Measurements on unstrained TiO2 (P42/mnm) find a volume of 10.41 Å³/atom (diffraction). With r2SCAN, we obtain for rutile TiO2 (-1.6% uniaxial strain along [001]) a volume per atom of 10.3 A^3/atom.
With PBE, we obtain for HfSnO4 (I41/amd) a D_calc of 7.545 g/cm^3, an average nearest-neighbor distance ⟨dNN⟩ of 1.983 Å, an a of 6.804 Å, a lattice constant c of 6.868 Å and an average Sn-site bond length (4 nearest neighbors) of 1.958 Å.
Measurements on unstrained InPS4 (I-4) find a volume of 23.87 Å³/atom (diffraction). Calculations on InPS4 (I-4) (-1.5% uniaxial strain along [001]) with PET-OMAD-S (machine-learned potential) yield a volume per atom of 24.0 A^3/atom.
With PBE+D3, we obtain for a 2D slab of SrBi2O4 (+1.5% biaxial strain in its plane) an electron affinity of 1.93 eV.
Calculations on CaSrTi2O6 (Amm2) with PBEsol yield a hole effective mass (harmonic mean over directions) of 1.227 m₀.
Calculations on Ti3P-type Nb3Si (P4_2/n) with PBEsol yield an E_form of -0.47 eV atom⁻¹.
Calculations on MgPdZn (Imma) with SevenNet-l3i5 (machine-learned potential) yield a K0 of 103 GPa.
With PBE+U, we obtain for MnFeV2O6 (R3) a maximum site-projected spin moment of 4.450 μB.
Calculations on Pb2Cd2SnS5 (R3m) with r2SCAN yield an electron effective mass of 0.22 m₀.
With SevenNet-0 (machine-learned potential), we obtain for Co4HfZrSi4 (C2/m) (-1% uniaxial strain along [100]) a volume per atom of 13.5 A^3/atom.
In the lab, BaO2 (I4/mmm) at ambient pressure shows a volume of 16.33 Å³/atom (diffraction). Calculations on BaO2 (Pnma) (at 3 GPa) with PET-MAD-S 1.6 (machine-learned potential) yield a volume per atom of 15.9 A^3/atom.
In the lab, unstrained PbSnO3 (phase not stated) shows a density of 8.1 g/cm³. With PBE, we obtain for PbSnO3 (Amm2) (+1.5% biaxial strain in the (010) plane) an a of 4.181 Å, a unit-cell edge length b of 5.793 Å, a lattice constant c of 5.998 Å, a D_calc of 8.547 g/cm^3, an average nearest-neighbor distance ⟨dNN⟩ of 2.128 Å and a min. Pb–1NN distance of 2.402 Å.
Calculations on NbMoN2 (P-3m1) with MACE-MPA-0 (machine-learned potential) yield an isotropic shear modulus μ (Hill approximation) of 176.3 GPa, a Hill Young's modulus EH of 458.8 GPa, a C11 of 598.9 GPa, a C12 of 274.8 GPa, a C13 of 221.6 GPa and a C33 of 848.2 GPa.
Measurements on CdSe (Fm-3m) find a bulk modulus of 74 GPa (6-coordinate, high-pressure phase). Calculations on rock-salt CdSe with PBEsol yield a K0 of 72 GPa.
With PBEsol, we obtain for RuCoNi2Si8 (R3m) (+2.25% shear strain between [1-100] and [0001]) an average nearest-neighbor distance ⟨dNN⟩ of 2.308 Å, a min. Ni–1NN distance of 2.302 Å and a longest Ni–X distance (X = first-shell neighbor) of 2.391 Å.
Calculations on Cu2OSe (P-4m2) with r2SCAN yield a density of states within about 0.2 eV of the Fermi energy of 0.435 states/eV per atom and a mean Fermi speed of 4.644 10⁵ m/s.